DFT-r2SCAN predicts that CaPt$_{2}$In (P6$_{3}$/mmc) has an average volume per atom of 20.3 Å3/atom.
CAM-B3LYP gives AgBiF$_{4}$ (P4/mmm) an average volume per atom of 15.4 Å3/atom.
optB88-vdW predicts that Lu$_{2}$SnCl$_{2}$ (P$\bar{3}$m1) has an average volume per atom of 26.9 Å3/atom.
PET-OMAD-S (machine-learned potential) gives ordered Ag$_{2}$Si$_{0.5}$Ge$_{0.5}$S$_{3}$ (Cm) an average volume per atom of 21.0 Å3/atom.
DFT-r2SCAN gives EuCoO$_{3}$ (Pnma) (remark: doubtful) an average volume per atom of 10.8 Å3/atom.
r²SCAN+D3(BJ) gives ZrMoSe4 (Cm) an average volume per atom of 22.6 Å3/atom.
PET-MAD-S 1.6 (machine-learned potential) predicts that ordered CdPbP$_{1.5}$Sb$_{0.5}$ (C2) has an average volume per atom of 29.1 Å3/atom.
SevenNet-0 (machine-learned potential) gives CaMg2Hf9N3 (P-3m1) an average volume per atom of 18.8 Å3/atom.
r²SCAN+rVV10 predicts that Ti$_{2}$RuCoSi$_{2}$ (Pmn2$_{1}$) has an average volume per atom of 13.6 Å3/atom.
DFT-PBEsol gives Fe$_{7}$Co$_{2}$ (P$\bar{3}$m1) an average volume per atom of 11.0 Å3/atom.
DFT-PBEsol predicts that ordered KO$_{3}$I$_{0.5}$Cl$_{0.5}$ (Pm) has an average volume per atom of 18.2 Å3/atom.
DFT-r2SCAN gives TiW$_{2}$NbO$_{8}$ (Cmmm) an average volume per atom of 11.1 Å3/atom.
r²SCAN+rVV10 predicts that Mn$_{2}$IrPtSn$_{2}$ (P$\bar{4}$m2) has an average volume per atom of 19.5 Å3/atom.
DFT-r2SCAN predicts that UNi5 (F-43m) has an average volume per atom of 12.5 Å3/atom.
MACE-MPA-0 (machine-learned potential) gives CoNi$_{4}$ (C2/m) an average volume per atom of 10.9 Å3/atom.
Measurements on UB2 (P6/mmm) find a volume of 11.28 Å³/atom (diffraction). r²SCAN+D4+SOC predicts that UB2 (P6/mmm) has an average volume per atom of 10.9 Å3/atom.
r²SCAN+D4 predicts that La2Cs2SeSTe2 (Pm) has an average volume per atom of 38.6 Å3/atom.
PET-OMat-S (machine-learned potential) predicts that V$_{4}$CrRh (P2/m) has an average volume per atom of 13.1 Å3/atom.
DFT-PBEsol gives MoPd$_{12}$ (Im$\bar{3}$) an average volume per atom of 15.1 Å3/atom.
PET-OMAD-S (machine-learned potential) gives ScHfAu$_{4}$ (P4/mmm) an average volume per atom of 17.9 Å3/atom.
vdW-DF3-opt2 gives InGa$_{2}$N$_{2}$As (Imm2) an average volume per atom of 16.2 Å3/atom.
DFT-PBEsol gives Ti4Tl3InSn4 (Cm) an average volume per atom of 20.9 Å3/atom.
DFT-PBEsol predicts that CdSn$_{3}$Se$_{4}$ (R$\bar{3}$m) has an average volume per atom of 25.3 Å3/atom.
SevenNet-l3i5 (machine-learned potential) gives Cs$_{2}$AgCuBr$_{5}$Cl (I4mm) an average volume per atom of 33.3 Å3/atom.